Simulation summary

Formula; Symmetry; Method; Average volume per atom [Å3/atom]; expt.
Pt₉In₂Bi; No. 123; r2SCAN; 16.6; -
NaFeTi3O8; Cm; HSE06; 11.1; -
VSe₄I; No. 15; r2SCAN+D4; 28.1; -
HgGa₄P₄Se; No. 160; r2SCAN; 21.7; -
LaZrTa₃O₁₁; No. 5; r2SCAN; 13.4; -
L12 trinickel aluminide; -; revTPSS; 10.8; -
BaCaPt₈B₂; No. 191; r2SCAN; 16.7; -
InSiTe₃; No. 162; r2SCAN+rVV10; 31.3; -
MgZnSeS; No. 156; r2SCAN+rVV10; 22.6; -
Ca₂NbO₄; No. 61; r2SCANh; 13.4; -
FeB-type YCu; No. 62; r2SCAN; 21.5; -
α-BaZn₂As₂; -; r2SCAN; 23.2; volume = 23.19 Å³/atom (diffraction)
Li₂FeTi₃O₈; No. 160; r2SCAN; 10.4; -
BaZnOS (barium zinc oxysulfide); No. 63; r2SCANh; 19.5; volume = 19.47 Å³/atom (240 K, diffraction)
HfZrO₄ (hafnium zirconate); No. 14; r2SCAN; 12.7; -
LiFeAlH₆; No. 173; r2SCAN; 7.8; -
Ca₂FeCoB₂; No. 115; r2SCAN; 17.6; -
TaMnAl; No. 63; r2SCAN; 14.9; -
Co₂(TeO₃)F₂; No. 62; r2SCAN+U; 12.6; volume = 12.46 Å³/atom (293 K, diffraction)
CuMg₃O₄; No. 139; r2SCAN; 9.2; -
SrCu₂O₃; No. 65; r2SCAN+U; 13.2; -
Zn₂SnSe₄; No. 82; r2SCAN; 25.6; -
Gd₂CoOs₃Ge₄; No. 115; r2SCAN; 17.4; -
Rb₂InGe₄As₇; No. 8; r2SCAN+rVV10; 27.6; -